{"compound": "cubic AgCl₆Cs₂Y", "space_group": "Fm3̄m", "method": "GGA-PBEsol", "total (electronic + ionic) dielectric constant": 11.1}
{"compound": "rock-salt magnesium oxide", "system": "+3% biaxial strain parallel to (001)", "method": "GGA-PBE", "total (electronic + ionic) dielectric constant": 14.3, "lab value": "unstrained MgO (NaCl type, Fm-3m): static permittivity = 10 (at 1 MHz)"}
{"compound": "wurtzite aluminum phosphide", "space_group": "P6₃mc", "method": "GGA-PBE", "total (electronic + ionic) dielectric constant": 10.5, "lab value": "AlP (F-43m): static permittivity = 9.8 (compilation)"}
{"compound": "trigonal Al₃As₂BP₂", "space_group": "P3m1", "method": "GGA-PBEsol", "remark": "doubtful", "total (electronic + ionic) dielectric constant": 11.7}